DFT results

MnCr₂CGe [I4/mcm, No. 140] / GGA-PBE / max. atomic spin moment ms: 2.120 μB
LiAg₂ [P-3m1, No. 164] / GGA-PBE / minimum optical phonon frequency ω_min at the Γ point (imaginary modes negative): 51.91 cm-1
Sc₆InN₇ [R-3m, No. 166], -3% biaxial strain in the (0001) plane / GGA-PBEsol / theoretical electronic band gap: 0.00 eV
CsCl-type MgAu, -1.5% biaxial strain in the (111) plane / PET-OMat-S (machine-learned potential) / minimum optical phonon frequency ω_min at the Γ point (imaginary modes negative): 180.8 cm-1
YPb₂TaO₆ [P4/mmm, No. 123] / mBJ / theoretical lowest direct bandgap: 2.890 eV
Ga₂AlAs₃ [P3m1, No. 156], +2.4% biaxial strain in the (0001) plane / GFN1-xTB (tight binding) / strain energy per atom: 9.249 meV per atom / average in-plane normal stress (+ tensile, − compressive): 2.606 GPa
GeSnO₃ [Pm-3m, No. 221] / GGA-PBE / theoretical electronic band gap: 1.69 eV
iron monoboride (FeB) [Pnma, No. 62] / GGA-PBE / total magnetic moment per atom: 0.60 μB/atom; vs experimental value: saturation moment per atom = 0.549 μB (powder, magnetometry)
PbSn₄Te₅ [I4/mmm, No. 139] / PET-MAD-S 1.6 (machine-learned potential) / cell volume per atom: 33.1 A^3/atom
hexagonal titanium diboride / r²SCAN (remark: without LO-TO splitting) / top zone-centre optical mode: 892 cm-1
AgTaO3 [R-3c] / r²SCAN / bulk modulus B0: 194 GPa
In₂GeHfO₇ [Cm, No. 8] / GGA-PBEsol / mass per unit volume: 6.407 g/cm^3 / mean nearest-neighbour distance: 1.888 angstrom / length of lattice vector a: 6.683 angstrom / lattice parameter b: 8.861 angstrom / cell length c: 5.287 angstrom / cell angle beta (conventional cell): 101.0 degrees